{"formula": "monoclinic hafnium oxide", "case": "(010) surface, d_slab = 7.8 Å", "xc": "DFT-HSE06", "computed smallest direct gap [eV]": 3.004, "measured": "bulk HfO2 (monoclinic, P21/c): smallest direct gap = 5.61 eV (powder, 300 K, diffuse reflectance)"}
{"formula": "AlAsN2O", "sg": "Cc, no. 9", "case": "(010) surface, d_slab = 11.6 Å", "xc": "HSE06@PBE", "computed smallest direct gap [eV]": 3.649}
{"formula": "MgSiN2", "case": "(110) film, about 10 Å thick (on the ordered crystal's own axes), with Hg for the outermost Mg", "xc": "HSE06@PBE", "computed smallest direct gap [eV]": 3.594}
{"formula": "silicon", "case": "(110) surface, hydrogen-terminated film, 9.6 Å thick", "xc": "vdW-DF-cx", "computed smallest direct gap [eV]": 1.062, "measured": "bulk Si (Fd-3m): smallest direct gap = 3.43 eV (0 K, at zone centre)"}